r2SCAN+rVV10 gives the (013) NbAgCs₂Se₄ surface (space group Fddd, orthorhombic) a surface formation energy of 0.3 J/m^2.
r²SCAN gives the (100) Hf₃LiN₄ surface (space group I4/mmm, tetragonal) a work function Φ of 2.7 eV.
r²SCAN predicts that CaSrSi (space group Pnma, orthorhombic) (elements: metals) has a lowest antisite pair formation energy of 0.39 eV.
HSE predicts that delafossite CuGaO2 (space group R-3m) has a calculated band gap of 2.4 eV. When it is measured, the band gap is 2.55 eV (powder, optical absorption).
r2SCAN+rVV10 gives ScSeS (space group P1̄, triclinic) an elongation of the equilibrium crystal shape of 1.37, a Wulff shape flatness of 1.406, a fraction of the Wulff shape covered by the predominant {hkl} family of 30 %, a Wulff-averaged surface energy of 0.54 J/m^2, a formation energy ΔEf for a 5 nm crystallite of -1.627 eV per atom and a particle sphericity from the Wulff construction of 0.86.
r²SCAN gives the (010) α-sodium monouranate surface an ionization potential (IP) of 5.3 eV.
r²SCAN gives SnCu₄ (space group I4/m, tetragonal) a formation energy from the elements of 0.1 eV per atom.
HSEsol predicts that In₃₁YSe₃₂S₁₆ (space group Cm, monoclinic) has a calculated band gap with SOC of 2.26 eV, a crystal density of 4.19 g cm⁻³ and a signed distance to the hull of all other phases (positive above) of 72 meV/atom.
r²SCAN predicts that the (110) Na₃Ge₃Mo₂O₁₂ surface (space group Ia3̄d, cubic) (remark: perhaps lowered by a distortion) has a surface formation energy of 0.7 J/m^2.
r²SCAN predicts that the (110) surface of Mg2IrAl (space group F-43m) has a work function Φ of 4.0 eV.
r²SCAN predicts that MoTi₄C₅ (space group P6₃/mmc, hexagonal) (rich: C) has an E_surf for the lowest-energy termination of the most easily formed face in the C-rich limit of 2.58 J/m^2.
r2SCAN+rVV10 predicts that the (110) surface of ThOsB4 (space group Cmmm) has a surface formation energy of 2.7 J/m^2.
r2SCAN with spin-orbit coupling gives Bi₄GeS₇ (space group P3̄m1, trigonal) a signed inversion gap at the r2SCAN level (positive if normal, negative if inverted) of 0.46 eV.
r²SCAN gives the (112̄0) Au₄La₃ surface (space group R3̄, rhombohedral) a work function Φ of 3.1 eV.
HSE predicts that CdBeTe2 (space group Pna21) has a mean atomic volume of 28 Å³ per atom.
r²SCAN gives the (010) Zn₅AuCa₂ surface (space group Cmcm, orthorhombic) a work function Φ of 3.2 eV.
r²SCAN gives ZnSr₂N₂ (space group I4/mmm, tetragonal) a crystal density of 4.70 g cm⁻³, a signed distance to the hull of all other phases (positive above) of -146 meV/atom and a cohesive energy per atom of 3.65 eV per atom.
the study of a defect (r2SCAN, against HSE06's band edges) gives interstitial O in rutile SnO2 (space group P42/mnm) a formation energy of the defect with the Fermi level at mid-gap, under growth conditions that favour it of 3.72 eV and a midgap interstitial formation energy E_form relative to the elemental phase of 2.62 eV.
r²SCAN gives the (210) PtHfSi surface (space group Pnma, orthorhombic) a surface formation energy of 1.9 J/m^2.
the study of doping limits (r2SCAN+rVV10, against HSE06's band edges) predicts that BaCu2SnS4 (space group P3121) has an n-type doping limit below the conduction band minimum of 0.35 eV and a p-type Fermi level limit above Ev of -0.03 eV.
evGW0 from r2SCAN gives Mg₂Ge₃O₈ (space group C2/m, monoclinic) a smallest direct gap from eigenvalue self-consistent GW0 of 6.92 eV.
r²SCAN predicts that BaCaSn (space group Pnma) has a crystal density of 4.30 g cm⁻³, a signed distance to the hull of all other phases (positive above) of -58 meV/atom and a cohesive energy per atom of 3.29 eV per atom.
r²SCAN predicts that Fe₈MnHf₃ (space group P3m1, trigonal) has a maximum local magnetic moment of 3.63 Bohr magnetons, a magnetization of 1.32 T, a Fermi-level spin polarization magnitude of 18 % and an energy change from FM to the most stable non-FM ordering of 65 meV per magnetic atom.
HSE06 with spin-orbit coupling predicts that orthorhombic inverse perovskite Ca₃SiO (space group Pnma, orthorhombic) has a calculated band gap of 0.6 eV. In experiments on it, the band gap is 0.87 eV (powder, diffuse reflectance).